DFT results

| crystal | space group | system | theory | remark | result | measured |
|---|---|---|---|---|---|---|
| tetragonal intermetallic Rh₃CoGa₄ (110) | P4/mmm, #123 | 4.2 Å thick layer | PET-OMat-S (machine-learned potential) | - | surface energy γ 1.33 J/m^2 | - |
| SrPuO4 | R-3m | - | DFT (r2SCAN) | - | maximum atom-resolved spin moment 2.237 μB | - |
| monoclinic Ba₂AgB₂O₆ | C2/m, #12 | point defect Ge_B, 1 in every 6 substituted | rMS-RPBEl | doubtful: the average over energy may be far from the value at the Fermi level itself, and can even change the other way | mean density of states in a window of roughly ±0.4 eV centred on E_F 0.125 states/eV per atom | - |
| rhombohedral intermetallic TiCoAl₂ | R3̄m, #166 | - | WC | - | magnetic moment 0.25 μ_B/atom | - |
| tetragonal calcium scandium platinum phosphide Ca₂ScPt₇P₃ | I4̄m2, #119 | - | DFT (LDA) | - | mean density of states in a window of roughly ±0.4 eV centred on E_F 0.324 states/eV per atom | - |
| orthorhombic intermetallic Nb₈Fe (010) | Fmmm, #69 | 4.8 Å thick layer | HISS | - | vacuum work function 3.83 eV | - |
| AgGaTe2 | P-4m2 | - | AM05 | - | atomic volume 31.0 Å³ per atom | AgGaTe2 (I-42d): volume 29.51 Å³/atom (diffraction) |
| MgPdF4 | Cmmm | (010) surface, 10.0 Å film | SevenNet-l3i5 (machine-learned potential) | - | surface energy γ 0.24 J/m^2 | - |
| HfNbMnCo | F-43m | (110) surface, 8.7 Å film | DFT (r2SCAN) | - | vacuum work function 4.26 eV | - |
| monoclinic intermetallic Au₄Cu₃In | C2/m, #12 | point defect Cu_Au⁰, 32 atoms/cell | DFT (r2SCAN) | - | mean radial shift ⟨Δr⟩ of the defect's first neighbours (negative if inward) -0.076 Å; max. displacement of host atoms 0.164 Å | - |
| Ta2CrFe | Pm-3m | - | TM | - | mean density of states in a window of roughly ±0.4 eV centred on E_F 0.662 states/eV per atom; near-E_F spin polarization 27.60 %; maximum atom-resolved spin moment 0.910 μB | - |
| orthorhombic In₄As₃Sb | Pmm2, #25 | point defect Fᵢ⁰, 32-atom host supercell, chemical potentials taken from the elemental phases | WC | doubtful: it includes the strain energy of another functional's geometry | ΔE_f -2.59 eV | - |